Calculated properties

| formula | symmetry | case | theory | remark | result | experiment |
|---|---|---|---|---|---|---|
| BaLaAu2Zn2 | P-3m1 | In substituting for Zn, 1 in 8 | DFT-PBEsol | - | electronic density of states near the Fermi level (within about 0.4 eV) 0.711 states/eV per atom | - |
| D019 WCo₃ | P6₃/mmc | Ti(W), site fraction 1/6 | DFT-PBEsol | - | electronic density of states near the Fermi level (within about 0.4 eV) 0.882 states/eV per atom; spin polarization P close to the Fermi level -1.92 %; net spin magnetization integrated over the cell 1.956 μ_B; maximum spin magnetic moment on a single atom 0.138 μ_B | - |
| Mg₃IrZn₈ | Cm | - | DFT-PBEsol | - | electronic density of states near the Fermi level (within about 0.4 eV) 0.223 states/eV per atom | - |
| MnAu₂Ag₆ | C2/m | - | DFT (r2SCAN) | - | average volume per atom 17 Å³/atom | - |
| HfZr3Sn2N2 | P3m1 | - | BLYP | doubtful | electronic density of states near the Fermi level (within about 0.4 eV) 0.492 states/eV per atom | - |
| Nb2AsP | Cm | - | PET-MAD-S 1.6 (machine-learned potential) | - | E_form -0.9 eV per atom | - |
| InGa3P2Sb2 | P-4m2 | neutral In-on-Ga antisite (next to 4 Sb), 32-atom cell, from the pure elements | DFT-PBEsol | - | energy of formation 0.4 eV | - |
| CdHgTe₂ | Pnma | (100) surface plane, 11.6-Å-thick slab | DFT (r2SCAN) | - | E_surf 0.2 J/m2 | - |
| SnGe₂SSe₂ | P3m1 | Sn(S)× (next to 3 Ge and 3 Sn), supercell of 36 atoms | DFT (r2SCAN) | - | avg. 1NN radial relaxation around the defect (+ outward, − inward) -0.008 Å; maximum change in position of a host atom 0.324 Å | - |
| Ti₂Ag | I4/mmm | Fe(Ti), site fraction 1/18 | DFT (r2SCAN) | - | electronic density of states near the Fermi level (within about 0.4 eV) 0.722 states/eV per atom; spin polarization P close to the Fermi level 0.27 %; net spin magnetization integrated over the cell 4.551 μ_B; maximum spin magnetic moment on a single atom 3.151 μ_B | - |
| TiW₈ | I4/mmm | (110) surface plane, 6.7-Å-thick slab | DFT (r2SCAN) | - | average nearest-neighbor distance 2.703 Å; slab thickness d between the centres of the outermost atoms 4.445 Å; shortest interatomic distance 2.692 Å | - |
| Co₃Cu₂ | Cm | Nᵢ×, supercell of 30 atoms | r2SCAN+rVV10 | - | electronic density of states near the Fermi level (within about 0.4 eV) 0.740 states/eV per atom; spin polarization P close to the Fermi level -59.32 %; maximum spin magnetic moment on a single atom 1.972 μ_B | - |
| Ti₅Al₂C₃ MAX phase | - | - | HISS | - | electronic density of states near the Fermi level (within about 0.4 eV) 0.240 states/eV per atom | - |
| stishovite (SiO₂) | - | H(O), 6.25% H-doped | DFT (r2SCAN) | - | calculated largest spacing between adjacent energy levels near the Fermi level 4.253 eV | undoped SiO2 (P42/mnm): optical gap 8.75 eV (single crystal, 290 K, optical absorption threshold) |
| IrNi₃Ge₂ | Pmc2₁ | V(Ge)× (next to 4 Ir and 5 Ni), supercell of 24 atoms | optB88-vdW | - | electronic density of states near the Fermi level (within about 0.4 eV) 0.702 states/eV per atom | - |
| LiLa₂AuO₂Se₂ | P4̄m2 | - | hybrid DFT (HSE06) | - | calculated bandgap energy 2.2 eV | - |
| GaAl₅P₄As₂ | P3m1 | - | DFT (r2SCAN) | - | length of lattice vector a 3.920 Å; c-axis length 19.19 Å | - |
| CsK2Sb | Fm-3m | (110) surface, 12.1 Å film | LAK | - | calculated bandgap energy 0.6 eV | bulk CsK2Sb (Fm-3m): band gap 1.0 eV |
| CsGaSe₂ | C2 | V(Cs)×, supercell of 32 atoms | DFT (r2SCAN) | - | net spin magnetization integrated over the cell 1 μ_B; maximum spin magnetic moment on a single atom 0.093 μ_B | - |
| TiIn₂ | Cmmm | - | v2-sregTM | - | electronic density of states near the Fermi level (within about 0.2 eV) 0.503 states/eV per atom | - |
| MgLa₃Ce₃Sn | P4̄m2 | - | hybrid DFT (HSE06) | - | calculated bandgap energy 0.0 eV | - |
| YHfNi₂Al₄ | Amm2 | (010) surface plane, 10.1-Å-thick slab | hybrid DFT (HSE06) | - | electronic density of states near the Fermi level (within about 0.2 eV) 0.336 states/eV per atom | - |
| PtZn₃ | Pm3̄m | Cu(Pt), site fraction 1/8 | hybrid DFT (HSE06) | - | electronic density of states near the Fermi level (within about 0.4 eV) 0.249 states/eV per atom | - |
| Mo₃VSe₈ | Pmm2 | S(Se) (site 2 of 4), 3.12% S-doped | rVV10 | - | electronic density of states near the Fermi level (within about 0.4 eV) 0.386 states/eV per atom | - |